Computed values

Compound & Space group & expt. & Functional & Remark & Result \\
\hline
InB$_6$P$_2$Sb$_5$ & R3m, no. 160 & - & DFT-PBEsol & - & theoretical density 5.607 g cm⁻³; average nearest-neighbor distance ⟨d$_{NN}$⟩ 2.186 Å; lattice constant a 3.491 Å; c-axis length 71.57 Å; ⟨d⟩ from the B site to its 4 NNs 2.164 Å \\
NaFe$_2$As$_2$ & I4/mmm, no. 139 & - & DFT-PBEsol & doubtful: it includes the strain energy of another functional's geometry & E$_f$ -0.22 eV atom⁻¹ \\
Ga3AlO6 & Cm & Al0.5Ga1.5O3 (alloy, monoclinic beta, C2/m): band gap = 5.15 eV (film, XPS energy loss onset) & PBE+D3 & - & calculated direct gap E$_g$,dir 2.578 eV \\
CuInSn & Cm & - & SevenNet-l3i5 (machine-learned potential) & doubtful & mean atomic volume 22.4 Å^3/atom \\